- YZr2N3 (space group P-3m1): r²SCAN average surface energy γ_avg of the Wulff particle 1.45 J m⁻², largest {hkl} Wulff area fraction 99 %, degree of flatness of the equilibrium particle shape 1, Wulff shape elongation 1, sphericity of the Wulff shape 0.81, nanoparticle formation energy (size 5 nm) -1.785 eV/atom
- Ge4 In2 Ir4 Sr1 (space group #121), (301) surface plane: r²SCAN (remark: may be polar) γ_surf 1.39 J m⁻²
- Cu1 Mn1 Na1 Te2 (space group #156): r²SCAN+rVV10 density 5.30 g/cc, energy above the lowest-energy combination of other phases 11 meV per atom, E_coh 3.33 eV/atom
- Ca1 Cu3 S3 (space group #148), (0001) surface plane: r²SCAN work function Φ 5.17 eV
- O2 Tl3 Y6 (space group #139): r²SCAN+rVV10 E_form -1.48 eV/atom
- Fe1 P1 Ti1 (space group #62), (210) surface plane: r²SCAN adsorption energy E_ads of H at the r2SCAN level -0.832 eV
- FeSi-type RuSi (space group #198): HSE06 theoretical minimum direct band gap 0.87 eV, theoretical band gap with SOC 0.66 eV [expt.: band gap = 0.26 eV (electrical transport)]
- Li2CdSiSe4 (space group I-42m): r²SCAN+rVV10 (remark: with most of the surface rearranged) Wulff shape elongation 1, degree of flatness of the equilibrium particle shape 1.21, largest {hkl} Wulff area fraction 32 %, average surface energy γ_avg of the Wulff particle 0.58 J m⁻², nanoparticle formation energy (size 5 nm) -0.842 eV/atom, sphericity of the Wulff shape 0.97
- Al2 Tc1 (space group #139): r²SCAN E_form -0.46 eV/atom
- schafarzikite-type NiSb2O4, (110) surface plane: r²SCAN+U+rVV10 γ_surf 0.53 J m⁻²
- BaAg2SiS4 (space group I222): G0W0 with spin-orbit coupling theoretical VBM–CBM gap 2.16 eV [expt.: BaAg2SiS4 (tetragonal, I-42m): band gap = 2.2 eV]
- O6 Sc2 Te1 (space group #150): r²SCAN theoretical minimum direct band gap 3.83 eV
- Hf1 N4 Zr2 (space group #62): r²SCAN+rVV10 V/N 11.6 Å³ per atom
- ordered In0.25Ga0.75Sb (space group #215): HSE06+D3 V/N 29.0 Å³ per atom
- Hg2GeSe4 (space group I-4): r²SCAN+rVV10 E_form -0.29 eV/atom
- Eu2 P3 Zn2 (space group #12), (100) surface plane: r²SCAN+rVV10 γ_surf 0.84 J m⁻²